Simulation summary

MgCm2IrO6 (P21/c) by HSE06 → theoretical smallest valence-to-conduction band separation at the same k-point 1.23 eV
Sn2Sr3As4 (P21/c) by HSE06 → theoretical smallest valence-to-conduction band separation at the same k-point 1.34 eV, theoretical electronic band gap Eg with SOC included 1.19 eV, theoretical direct gap Eg,dir with spin-orbit coupling included 1.32 eV
AgF (P63/mmc) by HSE06 → theoretical smallest valence-to-conduction band separation at the same k-point 2.15 eV, theoretical electronic band gap Eg with SOC included 1.66 eV [lab value: AgF (Fm-3m): smallest direct gap 4.63 eV (single crystal, direct transition at zone centre), band gap 2.8 eV (4.8 K)]
Y6CmO12 (R-3) by HSE06 → theoretical smallest valence-to-conduction band separation at the same k-point 1.88 eV, theoretical electronic band gap Eg with SOC included 1.90 eV
Cs3HSe2O8 (C2/c) by HSE06 → theoretical smallest valence-to-conduction band separation at the same k-point 6.09 eV, theoretical electronic band gap Eg with SOC included 6.09 eV
BaSmCuO5B (P4bm) by r2SCAN+U (remark: 4f levels left out) → theoretical smallest valence-to-conduction band separation at the same k-point 2.03 eV
C12H12N2S2 (P21/c) by r2SCAN+rVV10 → theoretical smallest valence-to-conduction band separation at the same k-point 3.09 eV
Bi2TlRb3Se6 (C2/m) by r2SCAN+rVV10 → theoretical smallest valence-to-conduction band separation at the same k-point 1.31 eV, theoretical electronic band gap Eg with SOC included 1.03 eV
TlRbCl3 (R-3) by HSE06 → theoretical smallest valence-to-conduction band separation at the same k-point 2.66 eV, theoretical electronic band gap Eg with SOC included 2.20 eV, theoretical direct gap Eg,dir with spin-orbit coupling included 2.64 eV
Sr2LaOsO6 (P21/c) by HSE06 → theoretical smallest valence-to-conduction band separation at the same k-point 2.54 eV
C8H20N2O10 (P21/c) by HSE06 → theoretical smallest valence-to-conduction band separation at the same k-point 5.58 eV, theoretical electronic band gap Eg with SOC included 5.58 eV
Tc2VO8 (C2/m) by HSE06 → theoretical smallest valence-to-conduction band separation at the same k-point 1.01 eV
ZrHfLi2O2N2 (P4/mmm) by HSE06 → theoretical smallest valence-to-conduction band separation at the same k-point 0.66 eV, theoretical electronic band gap Eg with SOC included 0.58 eV, theoretical direct gap Eg,dir with spin-orbit coupling included 0.58 eV
MoWTe2Se2 (P3m1) by HSE06 → theoretical smallest valence-to-conduction band separation at the same k-point 0.65 eV, theoretical electronic band gap Eg with SOC included 0.33 eV, theoretical direct gap Eg,dir with spin-orbit coupling included 0.33 eV
RuRhO4 (P21/c) by HSE06 → theoretical smallest valence-to-conduction band separation at the same k-point 0.42 eV
C4H12CaO10 (P-1) by HSE06 → theoretical smallest valence-to-conduction band separation at the same k-point 6.24 eV, theoretical electronic band gap Eg with SOC included 6.14 eV
SeBr3Cl (Pmn21) by r2SCAN+rVV10 → theoretical smallest valence-to-conduction band separation at the same k-point 2.10 eV
HgRaF4 (C2/c) by HSE06 → theoretical smallest valence-to-conduction band separation at the same k-point 4.41 eV, theoretical electronic band gap Eg with SOC included 4.26 eV, theoretical direct gap Eg,dir with spin-orbit coupling included 4.27 eV
Al5AgPo8 (C2) by r2SCAN+rVV10 → theoretical smallest valence-to-conduction band separation at the same k-point 0.43 eV, theoretical electronic band gap Eg with SOC included 0.00 eV
SnFrAs (P63mc) by r2SCAN+rVV10 → theoretical smallest valence-to-conduction band separation at the same k-point 0.53 eV, theoretical electronic band gap Eg with SOC included 0.31 eV, theoretical direct gap Eg,dir with spin-orbit coupling included 0.39 eV
Fr2TlNbO4 (I-4) by HSE06 → theoretical smallest valence-to-conduction band separation at the same k-point 3.66 eV, theoretical electronic band gap Eg with SOC included 3.38 eV, theoretical direct gap Eg,dir with spin-orbit coupling included 3.56 eV
aragonite-type praseodymium orthoborate by HSE06 (remark: 4f levels left out) → theoretical smallest valence-to-conduction band separation at the same k-point 6.34 eV
AgTl2F7 (Cmmm) by HSE06 → theoretical smallest valence-to-conduction band separation at the same k-point 2.85 eV, theoretical electronic band gap Eg with SOC included 2.69 eV, theoretical direct gap Eg,dir with spin-orbit coupling included 2.69 eV
Ac3NCl6 (P-1) by r2SCAN+rVV10 → theoretical smallest valence-to-conduction band separation at the same k-point 4.09 eV, theoretical electronic band gap Eg with SOC included 3.96 eV
VRb3Cl7 (P4/mbm) by HSE06 → theoretical smallest valence-to-conduction band separation at the same k-point 2.01 eV
ScTm2Rb3Te6 (C2/m) by HSE06 (remark: 4f levels left out) → theoretical smallest valence-to-conduction band separation at the same k-point 2.50 eV
C12H17N4O6P (Pmn21) by HSE06 → theoretical smallest valence-to-conduction band separation at the same k-point 4.09 eV, theoretical electronic band gap Eg with SOC included 4.09 eV
AlMnFrF6 (Imma) by HSE06 → theoretical smallest valence-to-conduction band separation at the same k-point 5.39 eV, theoretical electronic band gap Eg with SOC included 5.34 eV
KV2O4(IO3)3 (Ima2) by HSE06 → theoretical smallest valence-to-conduction band separation at the same k-point 2.82 eV, theoretical electronic band gap Eg with SOC included 2.80 eV, theoretical direct gap Eg,dir with spin-orbit coupling included 2.81 eV
DyCs2Cl5 (Pnma) by HSE06 (remark: 4f levels left out) → theoretical smallest valence-to-conduction band separation at the same k-point 6.15 eV
MnFe2Sb2P6O24 (R-3) by HSE06 → theoretical smallest valence-to-conduction band separation at the same k-point 4.05 eV, theoretical electronic band gap Eg with SOC included 3.97 eV
MgS2O7 (P-1) by HSE06 → theoretical smallest valence-to-conduction band separation at the same k-point 7.87 eV, theoretical electronic band gap Eg with SOC included 7.87 eV